vdW-DF2 run on FeCo4Pd2Pt3 (Pmm2) finished: electronic density of states near the Fermi level (within about 0.2 eV) = 1.054 states/eV per atom, spin polarisation of the electronic states near the Fermi level = -63.22 %, maximum spin magnetic moment on a single atom = 2.815 Bohr magnetons
mBEEF run on Y4SnTe4 (C2/m) finished: electronic density of states near the Fermi level (within about 0.2 eV) = 0.060 states/eV per atom
PET-MAD-S 1.6 (machine-learned potential) run on low cristobalite (silica) finished: average volume per atom = 14.4 A^3/atom; vs measured: volume = 14.27 Å³/atom (296 K, diffraction)
r²SCAN run on Ta2Cu (Fmmm) finished: electronic density of states near the Fermi level (within about 0.2 eV) = 0.709 states/eV per atom, ⟨vF⟩ = 4.862 10⁵ m/s
PBEsol run on MgSc2SiSe6 (R-3) finished: computed band gap = 0.53 eV
r2SCAN+rVV10 run on AuCu2Al (P4/mmm) finished: computed band gap = 0.00 eV
PBEsol+DMFT run on CoFe8Pd3 (P2/m) finished: largest persistent d-electron local moment in the paramagnet = 2.293 Bohr magnetons, maximum equal-time d-shell moment = 2.631 Bohr magnetons
MACE-MPA-0 (machine-learned potential) run on Y3Ta2N5O2 (I4/mmm) (remark: without LO-TO splitting) finished: highest Γ-point phonon frequency = 948 1/cm
PBEsol run on CoCu11 (C2/m), +4.5% biaxial strain in (010), no Poisson relaxation finished: electronic density of states near the Fermi level (within about 0.4 eV) = 0.558 states/eV per atom, spin polarisation of the electronic states near the Fermi level = -39.48 %, maximum spin magnetic moment on a single atom = 1.423 Bohr magnetons, strain energy = 48.69 meV per atom, average in-plane stress (tensile positive) = 13.66 GPa
PET-OMat-S (machine-learned potential) run on Cd2InVAs4 (I-4), under biaxial strain of +1.5% in the (001) plane finished: strain energy = 1.889 meV per atom, average in-plane stress (tensile positive) = 0.731 GPa
r²SCAN run on FeNi2Au (R-3m), under biaxial strain of +0.75% in the (0001) plane finished: electronic density of states near the Fermi level (within about 0.2 eV) = 0.833 states/eV per atom, ⟨vF⟩ = 3.786 10⁵ m/s, spin polarisation of the electronic states near the Fermi level = -66.97 %, maximum spin magnetic moment on a single atom = 3.122 Bohr magnetons
r²SCAN run on W3Ru2Ni (P4/mmm) finished: computed band gap = 0.00 eV
HSE06 run on Cs2TlRhCl6 (Fm-3m) finished: bulk elastic modulus = 20 GPa
LDA run on C3Cl3N3 (C2/c) finished: hole effective mass mh* harmonically averaged over directions = 2.022 m0
PET-OMat-S+D3(BJ) (machine-learned potential) run on rhombohedral bismuth selenide, uniaxial [11-20] strain of +1% finished: average volume per atom = 28.4 A^3/atom; vs measured: unstrained Bi2Se3 (R-3m): volume = 28.38 Å³/atom (diffraction)
PET-OMAD-S (machine-learned potential) run on HfNiGe2 (Pmn21), under biaxial strain of +1.5% in the (100) plane finished: strain energy = 3.641 meV per atom, average in-plane stress (tensile positive) = 2.404 GPa
MS-PBEl run on Co2CuPtIr2Si6 (Pm) finished: computed band gap = 0.00 eV
r²SCAN run on CdGeS2 (P4/mmm) finished: enthalpy of formation = -0.43 eV/atom
r²SCAN run on Cs2Ca2H2Cl3F (Cmme) finished: configurational energy (Fmmm ordering taken as zero) = -2.643 meV per atom
PBEsol run on Sn3Si3C4Ge2 (Cm), +1.6% biaxial strain in the (001) plane finished: computed band gap = 0.00 eV
HSE06 run on ordered In1.5Al0.5NAs (Pmm2) finished: computed band gap = 0.00 eV
r²SCAN run on Rh2NiAl4 (R-3m), -1.5% biaxial strain in the (0001) plane finished: electronic density of states near the Fermi level (within about 0.2 eV) = 0.253 states/eV per atom, strain energy = 6.296 meV per atom, average in-plane stress (tensile positive) = -4.857 GPa
rev-vdW-DF2 run on HfZr2PtSe8 (P1) (remark: doubtful: the gap is so narrow that the bands may be inverted) finished: effective mass of electrons = 0.69 m0
HSE06 run on Cd2TaN3 (C2/m) finished: computed band gap = 2.19 eV
PBEsol run on Co2BiAsS2 (P21) (remark: doubtful: the gap is so narrow that the bands may be inverted) finished: hole effective mass mh* harmonically averaged over directions = 0.445 m0
LDA run on SrCuSn (P63/mmc) (remark: doubtful: it includes the strain energy of another functional's geometry) finished: enthalpy of formation = -0.40 eV/atom
MS1 run on V6CrGe (Pm-3), uniaxial [001] strain of +1.2% finished: electronic density of states near the Fermi level (within about 0.2 eV) = 0.809 states/eV per atom
PBE0-1/3 run on ordered CsMg0.5Cd0.5Sb0.75As0.25 (Fmm2), external pressure of 1.5 GPa finished: computed band gap = 1.96 eV
r²SCAN run on Nb3C4 (Immm), lattice fixed to that of Nb3B4 finished: bulk elastic modulus = 270 GPa
r²SCAN run on SrCd2F6 (C2/m) finished: effective mass of electrons = 0.58 m0
mBEEF run on Ca2Au3As4 (P4mm) finished: enthalpy of formation = -0.55 eV/atom
PBEsol run on Ti5Pt4Au (P4/mmm) finished: electronic density of states near the Fermi level (within about 0.2 eV) = 1.087 states/eV per atom, isotropic shear modulus μ (Hill approximation) = 84.64 GPa, isotropic Young's modulus in the Voigt–Reuss–Hill (VRH) scheme = 223.3 GPa, elastic stiffness coefficient c11 = 313.8 GPa, elastic stiffness coefficient c12 = 133.4 GPa, elastic stiffness coefficient c13 = 156.5 GPa